First-principles data

Q: What does r²SCAN+rVV10 give for orthorhombic ordered Cd0.8Hg0.2S (Imm2) (under biaxial strain of +2% in the (001) plane)?
A: The electron effective mass m* is 0.12 mₑ.

Task: estimate the PBE result for rhombohedral ZnHfP2 (R3m) (P = 1 GPa).
Answer: average volume per atom 22.7 A^3/atom

Task: estimate the SevenNet-l3i5 (machine-learned potential) result for cubic Li2InPb (Fm-3m).
Answer: average volume per atom 21.2 A^3/atom

Q: What does PBE give for cubic BaFeO3 (Pm-3m)?
A: The total magnetic moment per atom is 0.74 μ_B/atom.
In the lab, it shows a saturation moment per atom of 0.7 μB (cubic perovskite, powder, in a saturating field, magnetisation).